DFT results

barium strontium titanium oxide (BaSr2Ti3O9) [Cmmm, no. 65], -1% biaxial strain in the (001) plane | MACE-MPA-0 (machine-learned potential) | energy relative to the unstrained cell 2.713 meV/atom | mean in-plane stress, positive in tension -3.535 GPa
GeSi2O6 [C222, no. 21], +3.6% biaxial strain in the (100) plane | DFT (r2SCAN) | calculated smallest direct gap 4.997 eV
BeZn4Te5 [I-4m2] | PET-OMAD-S (machine-learned potential) (remark: without LO-TO splitting) | highest zone-center phonon 463 cm-1
intermetallic HfCrFe2 [P4/mmm, no. 123] | DFT (r2SCAN) | lowest optical phonon at the zone centre (negative if imaginary) 109.1 cm⁻¹
strontium hafnium tantalum oxide (Sr2HfTaO6) [P4/mmm, no. 123] | DFT (PBE) | formation energy -3.1 eV/atom
GeSi7C7Sn [P3m1, no. 156], +0.5% uniaxial strain along [0001] | DFT (LDA) | volume 12 Å³/atom
Ta3Nb3C2S4 [P-3m1, no. 164] | MACE-MPA-0 (machine-learned potential) | bulk modulus 174 GPa
ordered Sn0.25Si0.25Ge0.5 [Pm, no. 6] | PET-MAD-S 1.6 (machine-learned potential) | volume 25 Å³/atom
B1 strontium sulphide | AM05 | volume 27 Å³/atom [experiment: volume = 27.26 Å³/atom (diffraction)]
PtNi3GeSi3 [Pm, no. 6], +1% uniaxial strain along [100] | PET-OMAD-S (machine-learned potential) | volume 13 Å³/atom
rock-salt ScN [Fm-3m] | DFT (r2SCAN) | calculated band gap 0.3 eV [experiment: band gap = 0.9 eV]
NbVN2 [Pmma], +1% biaxial strain in the (010) plane | DFT (PBE) | longest distance from N to its first shell of neighbours 2.177 Å | strain normal to the (010) plane -0.566 %
palladium nickel silicide (PdNi3Si4) [Pm, no. 6] | DFT (PBEsol) (remark: without LO-TO splitting) | highest zone-center phonon 423 cm-1
Cs5Cd2As3 [I4/mmm] | DFT (PBEsol) | volume 35 Å³/atom
Pb2Ge2Se3Te3 [Cm], -1.5% biaxial strain in the (001) plane | rVV10 | volume 29 Å³/atom
Ga3AlN2As2 [Cmm2] | DFT (PBEsol) | formation energy -0.3 eV/atom